Task: estimate the PBEsol+SOC result for Cl₂MnO₂Sr₂ in I4/mmm (-0.8% uniaxial strain along [001]).
Answer: net spin moment 0.66 μ_B/atom

Q: What does SevenNet-l3i5 (machine-learned potential) give for Mo₄NbRu in Cmmm?
A: The lowest optical phonon frequency at Γ (imaginary shown as negative) is 63.32 cm⁻¹.

Q: What does SG4 give for CoGeIrTi in I-4m2 (+2% uniaxial strain along [001], other dimensions held)?
A: The lowest optical phonon frequency at Γ (imaginary shown as negative) is 116.6 cm⁻¹.

Task: estimate the HSE result for CrB-type AlHf (remark: doubtful: it includes the strain energy of another functional's geometry).
Answer: enthalpy of formation -0.46 eV/atom
In the lab, AlHf (Cmcm) shows a formation enthalpy of -79.79 kJ/mol (direct synthesis calorimetry).

Task: estimate the r2SCAN-L result for N₃WZr₂ in Immm.
Answer: density of states within about 0.2 eV of the Fermi energy 0.391 states/eV per atom

Task: estimate the TASK result for Ag₂MgSe₄Zr in I-42m.
Answer: conduction-band effective mass 0.69 m_e

Task: estimate the HSE result for Cs3TeO4F in P-43m (+1.5% biaxial strain in the (111) plane).
Answer: calculated VBM–CBM gap 5.04 eV

Task: estimate the PET-OMat-S+D3(BJ) (machine-learned potential) result for CdSSeSr in R3m.
Answer: bulk modulus B_0 58 GPa

Q: What does MEAM (force field) give for Pd4Ni in I4/mmm (+2% uniaxial strain along [110])?
A: The energy relative to the unstrained structure is 1.703 meV atom⁻¹ and the uniaxial stress (+ tensile, − compressive) is 1.989 GPa.

Task: estimate the r²SCAN result for AgBrI₃Na₃ in Pm-3m.
Answer: lowest optical phonon frequency at Γ (imaginary shown as negative) 25.02 cm⁻¹, one-third of the trace of the high-frequency dielectric tensor 3.837, static refractive index n(0) averaged over directions 1.959 and double refraction (n_e − n_o) 0.000

Task: estimate the HSE result for rocksalt MgTe.
Answer: calculated VBM–CBM gap 1.03 eV
When MgTe (F-43m) is measured, the band gap is 3.5 eV (quoted in the Experimental column of Table 1).

Q: What does HSE give for Ag₃Pt in Pm-3m (-1% biaxial strain in the (111) plane)?
A: The lowest optical phonon frequency at Γ (imaginary shown as negative) is 111.7 cm⁻¹.

Task: estimate the GGA-PBEsol result for Ca2RuH6 in Fm-3m.
Answer: total (electronic + ionic) dielectric constant 11.6

Task: estimate the RS-DDH result for GaS in Pnnm.
Answer: calculated smallest valence-to-conduction band gap at the same k-point 3.096 eV
Experimentally, GaS (P63/mmc) has a smallest direct gap of 2.83 eV (single crystal, 298 K, E0 reflection peak at zone centre, possibly excitonic, same for both polarizations).

Q: What does GGA-PBEsol give for InGa3P2As2 in Amm2?
A: The lowest optical phonon frequency at Γ (imaginary shown as negative) is 53.92 cm⁻¹.

Task: estimate the rVV10 result for HfS₃ in P2₁/m (+4.5% uniaxial strain along [010]) (remark: without LO-TO splitting).
Answer: highest phonon wavenumber at q = 0 (without LO–TO splitting) 493 cm⁻¹
Experimentally, unstrained HfS3 (P21/m) has a highest zone-centre phonon of 525 cm⁻¹ (Bu diatomic S-S stretch, infrared transmission).